1. OsO3 (space group Pm-3m): optB88-vdW (remark: without LO-TO splitting) top optical phonon 758 cm⁻¹
2. LaYSe3 (space group P3m1): DFT (PBEsol) volume 27.3 Å³ per atom
3. zincblende BP (space group F-43m), (001) plane strained biaxially by +3%: DFT (PBEsol) volume 12.1 Å³ per atom [observed: unstrained BP (F-43m): volume = 11.68 Å³/atom (diffraction)]
4. ε-TaN (space group P-62m), uniaxial ε_[0001] = +1.6%, ε⊥ = 0: DFT (PBE) theoretical band gap 0.00 eV [observed: unstrained TaN (ε, hexagonal, P-62m): band gap = 0 eV (a metal, no gap)]
5. CsTlP2S6 (space group Imm2), -1.2% biaxial strain in the (100) plane: DFT (PBEsol) longest distance from S to its first shell of neighbours 2.145 Å, strain normal to the (100) plane 0.362 %
6. ordered As2S1.5Se1.5, sheet: DFT (PBE) mean distance to the nearest neighbour 2.560 Å, height between the outermost atoms 6.572 Å, lattice constant a 3.724 Å, lattice constant b 6.435 Å, mean distance from the As site to its 6 nearest neighbours 2.669 Å
7. alpha-GeTe, at p = 3 GPa: PBEsol0 theoretical smallest direct gap 1.101 eV
8. Ba2HfPbO6 (space group P4/mmm), +3% biaxial strain parallel to (001), zero out-of-plane strain: PET-MAD-S 1.6+D3(BJ) (machine-learned potential) lowest optical phonon at the zone centre (negative if imaginary) 41.64 cm⁻¹